DFT results

La$_2$PH$_2$I in #164 | HSE06 | calculated band gap E$_g$ 1.76 eV
Ca$_2$Si$_5$N$_8$ in #9 | HSE06 | calculated band gap E$_g$ 4.67 eV [experimental value: optical gap = 4.44 eV (monoclinic)]
BaPbI4 in C2/m | HSE06 | calculated band gap E$_g$ 3.36 eV
B2 BaS | HSE06 | calculated band gap E$_g$ 2.43 eV [experimental value: BaS (Fm-3m): band gap = 3.81 eV (an indirect gap, at an unstated temperature)]
PbAmF7 in P21 | r²SCAN | calculated band gap E$_g$ 0.48 eV
VPd$_6$Au$_5$ in #65 | HSE06 | calculated band gap E$_g$ 0.00 eV
CdZnTe$_2$ in #115 | GW (G0W0 from r2SCAN) | calculated band gap E$_g$ 2.06 eV
Br4 Pd1 Rb1 Tl1 in Pmmm, orthorhombic | HSE06 | calculated band gap E$_g$ 2.15 eV
CH$_6$N$_6$O in #14 | HSE06 | calculated band gap E$_g$ 5.33 eV
SrCo$_3$Si$_2$ in #191 | r²SCAN | calculated band gap E$_g$ 0.00 eV
C$_9$H$_6$BrNO in #14 | HSE06 | calculated band gap E$_g$ 3.95 eV
Ag$_3$HfBr$_2$F$_6$ in #12 | HSE06 | calculated band gap E$_g$ 0.00 eV
Tl2Tb2HfS6 in C2/m | HSE06 (remark: 4f levels left out) | calculated band gap E$_g$ 2.17 eV
Mg$_6$Pd$_5$Pt in #65 | r²SCAN | calculated band gap E$_g$ 0.00 eV
Ir$_2$CrSi in #139 | HSE06 | calculated band gap E$_g$ 0.00 eV
Cs3(SeO4)F in I4/mcm | HSE06 | calculated band gap E$_g$ 6.23 eV